Calculated properties

diffusion Monte Carlo on cohesion (with LDA's fixed nodes, against r²SCAN) predicts that K3SiTe3 [C2/m, #12] has a DMC correction to E_coh of 0.07 eV/atom.
DFT-r2SCAN gives the (111) surface of L12 TaRh3 [Pm-3m] a surface energy per unit area of 2.61 J m⁻².
DFT-HSE06 gives CuVSb2S6 [P1] a computed min. direct gap of 1.01 eV.
PBE0 predicts that V3GaO8 [Cm, #8] has a ΔEf of -2.40 eV/atom.
DFT-r2SCAN predicts that CrBaN2 [I-42d, #122] has a ΔEf of -0.82 eV/atom.
r²SCAN+rVV10 gives SeS7 [P-1, #2] a ΔEf of 0.02 eV/atom.
DFT-r2SCAN predicts that Co2FeMn [Fm-3m, #225] has a total magnetic moment per atom of 2.28 μB per atom.
DFT-r2SCAN predicts that Zn7Ni5Y [Imm2, #44] has a shear modulus of 55 GPa and a modulus of elasticity of 145 GPa.
DFT-r2SCAN gives a (010) slab of LiSi3P3 [Pbam, #55] a surface energy per unit area of 0.32 J m⁻².
derived from the RPA on the spins' coupling (on r²SCAN+U's orbitals) gives CoH6C4O6 [P2_1/c, #14] (remark: too small to rank the orders) a RPA stabilization energy of the lowest antiferro- or ferrimagnetic order over FM of 4 meV per magnetic atom.
r²SCAN+rVV10 gives RbNa2YI6 [R3] a bulk modulus B0 of 15 GPa.
r²SCAN+rVV10 gives BiBaCs [Pnma, #62] an atomic volume of 49.4 Å3/atom.
r²SCAN+DMFT at 600 K with a fixed double counting, paramagnetic gives FeTaAs [Pnma, #62] a paramagnetic DMFT band gap of 0.0 eV, a ratio of the DMFT effective mass to the band mass of 1.28, a Sommerfeld constant per formula unit calculated within DMFT of 2.6 mJ/(mol K²), a DMFT local moment μ_loc (instantaneous) of 1.705 μ_B and a long-time μ_loc (DMFT) of 0.16 μ_B.
PBEsol+DMFT at 600 K, paramagnetic gives α′-V2NaO5 a ratio of the DMFT effective mass to the band mass of 1.82, a Sommerfeld constant per formula unit calculated within DMFT of 9.7 mJ/(mol K²), a largest DMFT instantaneous local moment m_inst along the spin quantisation axis of 1.52 μ_B, a largest persistent on-site moment along one axis in the paramagnetic DMFT solution of 0.40 μ_B and a paramagnetic DMFT band gap of 0.0 eV. Experimentally, it has an optical gap of 0.9 eV (single crystal, 300 K, ellipsometry).
r²SCAN+U gives Cu5O10P2 [P-1, #2] a ΔEf of -1.54 eV/atom.
r²SCAN+rVV10 predicts that ZrKS2 [R-3m, #166] has a total magnetic moment per atom of 0.00 μB per atom.
r²SCAN+U predicts that RbFeP2O7 [P21/c] has a ΔEf of -2.41 eV/atom.
DFT-r2SCAN predicts that diyttrium triselenide [Fddd, #70] has a calculated density of 4.73 g/cm^3, an E_hull (compound itself excluded from the hull) of -94 meV atom⁻¹ and an atomisation energy per atom of 5.36 eV/atom. As measured, it has a density of 5.13 g/cm³.
the RPA on a reaction (on r²SCAN's orbitals, with some energies from r²SCAN) predicts that Ni2Sr3H9 [P-3m1, #164] (remark: from its rivals) has an average energy to remove all H2 in the random phase approximation of 1.31 eV per molecule.
DFT-r2SCAN predicts that Sn5GaCo3 [C2/m, #12] has a bulk modulus B0 of 90 GPa.
r²SCAN+DMFT at 600 K with a fixed double counting, paramagnetic predicts that SrCo2Al9 [P6/mmm] has a paramagnetic DMFT band gap of 0.0 eV, a ratio of the DMFT effective mass to the band mass of 1.06, a largest DMFT instantaneous local moment m_inst along the spin quantisation axis of 1.24 μ_B and a largest persistent on-site moment along one axis in the paramagnetic DMFT solution of 0.00 μ_B. Experimentally, it has a band gap of 0 eV (a metal, no gap).
DFT-r2SCAN predicts that InZn2Ti2 [I4/mmm, #139] has a shear modulus of 68 GPa and a modulus of elasticity of 167 GPa.
DFT-r2SCAN predicts that the (311) surface of MgCuAs [F-43m] (remark: perhaps lowered by a distortion) has a surface energy per unit area of 0.96 J m⁻².
spin-polarised G₀W₀@HSE06 gives rhombohedral bismuth iron oxide [R3c, #161] an onset of empty d states above EC in HSE06-based G0W0 of 0.00 eV.